When Y2HfTiO7 (space group C2/m) (C2/m order with 100% unlike pairs) is calculated with HSEsol (remark: doubtful: it includes the strain energy of another functional's geometry), the energy relative to the Cm ordering is 0.022 meV per atom. We ran mBJ on NbO8ScTaY (space group P2, monoclinic) and found that its average electron effective mass is 2.70 m_e. When AuCoLaTa (space group Amm2, orthorhombic) (in the LaHfCoAu lattice) is calculated with LAK, the density of states within about 0.2 eV of the Fermi energy is 0.843 states/eV per atom and the average Fermi velocity is 3.154 10⁵ m/s. We ran MACE-MPA-0 (machine-learned potential) on Hf2N4TiV (space group Cmmm, orthorhombic) (+1% equibiaxial strain in (001)) and found that its strain energy per atom is 2.965 meV per atom and its mean in-plane stress σ∥ (positive = tensile) is 4.407 GPa. When Cs2PtC2 (space group P-3m1) is calculated with DFT (PBEsol), the mean atomic volume is 28.2 Å³/atom. When it is measured, the volume is 28.71 Å³/atom (diffraction). When Al4As2NP (space group Cm, monoclinic) is calculated with GFN1-xTB (tight binding), the Debye temperature from elastic constants is 390.2 K. When AuIn2Sb (space group F-43m, cubic) (in the Li2AuSb lattice) is calculated with DFT (r2SCAN), the density of states within about 0.2 eV of the Fermi energy is 0.421 states/eV per atom and the average Fermi velocity is 9.673 10⁵ m/s. We ran AM05 on CdB2HfO6 (space group R-3) (at 3 GPa) and found that its calculated minimum direct band gap is 4.719 eV. We ran DFT (PBEsol) on C4GePb5 (space group R3m, rhombohedral) (at a pressure of 1 GPa) and found that its mean atomic volume is 20.5 Å³/atom. We ran DFT (PBEsol) on Al2B2N3P (space group P3m1, trigonal) and found that its formation energy from the elements is -0.87 eV/atom. When T′-Pr2CuO4 (space group I4/mmm) (at 10 GPa) is calculated with LAK, the calculated band gap Eg is 0.00 eV. We ran DFT (PBE) on HfN5Zr4 (space group R-3m, rhombohedral) (uniaxial strain ε = -1.5% along [0001]) and found that its calculated band gap Eg is 0.00 eV. We ran DFT (PBEsol) on PtTe4V (space group P2/m, monoclinic) (at a pressure of 8 GPa) and found that its cell length a is 5.387 Å, its unit-cell parameter b is 3.703 Å, its c is 6.675 Å, its density is 9.435 g/cm3, its average nearest-neighbor distance ⟨dNN⟩ is 2.632 Å and its minimum distance from Pt to its nearest neighbors is 2.629 Å. When AgCuHgI4 (space group P222, orthorhombic) (-2% equibiaxial strain in (001)) is calculated with DFT (PBE), the cell length a is 6.149 Å, the unit-cell parameter b is 6.291 Å, the c is 6.695 Å, the density is 5.640 g/cm3, the average nearest-neighbor distance ⟨dNN⟩ is 2.695 Å and the minimum distance from Ag to its nearest neighbors is 2.856 Å. We ran PET-OMat-S (machine-learned potential) on Cl5K3Zn (space group I4/mcm, tetragonal) and found that its minimum optical phonon frequency ω_min at the Γ point (imaginary modes negative) is 10.16 cm^-1. We ran DFT (r2SCAN) on ScVNbO6 (space group P-1) and found that its net spin moment is 0.11 Bohr magnetons per atom. We ran MACE-MPA-0 (machine-learned potential) on C3N3NbV5 (space group P3m1, trigonal) (remark: without LO-TO splitting) and found that its highest Γ-point phonon frequency is 600 cm^-1. We ran DFT (PBEsol) on Ba3IrMn2O9 (space group R3m) (-3% biaxial strain in the (0001) plane) and found that its strain perpendicular to the (0001) plane is 1.688 %. We ran DFT (PBEsol) on HgSTe5Zn5 (space group Cm, monoclinic) and found that its hole effective mass mh* harmonically averaged over directions is 0.171 m_e. When CsCl-type MoTa is calculated with MS2, the mean atomic volume is 16.4 Å³/atom. We ran DFT (PBEsol) on GeSi2Sn (space group R3m, rhombohedral) (+2.4% uniaxial deformation along [1-100], cell otherwise fixed) (remark: without LO-TO splitting) and found that its highest Γ-point phonon frequency is 373 cm^-1. When cubic LaAlO3 (space group Pm-3m) (-0.5% biaxial strain in the (001) plane) is calculated with PBE+D3(BJ), the mean atomic volume is 10.8 Å³/atom. Experiment gives unstrained LaAlO3 (Pm-3m) a volume of 11.08 Å³/atom (diffraction). We ran PBE0@PBE on cubic O3SrZr (at a pressure of 1.5 GPa) and found that its calculated minimum direct band gap is 6.286 eV. We ran MACE-MPA-0 (machine-learned potential) on AsLi2O6Ta (space group R3, rhombohedral) and found that its bulk modulus B is 147 GPa. We ran DFT (PBEsol) on Ge4PdPt3Ti4 (space group P-43m, cubic) (remark: doubtful) and found that its ⟨ε∞⟩ is 19.71 and its isotropically averaged refractive index n(λ → ∞) is 4.439. When Al4Pt2W3 (space group C222, orthorhombic) (in the W3Cu2Al4 lattice) is calculated with DFT (PBE), the density of states within about 0.2 eV of the Fermi energy is 0.703 states/eV per atom. We ran r2SCAN+D3(BJ)-ATM on Ta2CN (space group P3m1) (-2% biaxial strain in the (0001) plane) and found that its density of states within about 0.2 eV of the Fermi energy is 0.517 states/eV per atom, its average Fermi velocity is 3.849 10⁵ m/s, its strain energy per atom is 10.53 meV per atom and its mean in-plane stress σ∥ (positive = tensile) is -6.400 GPa. When a free-standing 2D crystal of Sb2SnTe4 (under an in-plane biaxial strain of +1.6%) is calculated with hybrid DFT (HSE06), the calculated minimum direct band gap is 1.030 eV. We ran MS2 on AlCu2Ni (space group P2/m, monoclinic) and found that its calculated band gap Eg is 0.00 eV. We ran optB86b-vdW on O8Si3Sn (space group P-4, tetragonal) and found that its average electron effective mass is 0.79 m_e. We ran DFT (PBE) on Hf2TiCr2Ge3 (space group Cmcm) and found that its mean atomic volume is 16.7 Å³/atom. We ran DFT (PBEsol) on Y2AlGaO6 (space group R3) and found that its calculated band gap Eg is 3.31 eV.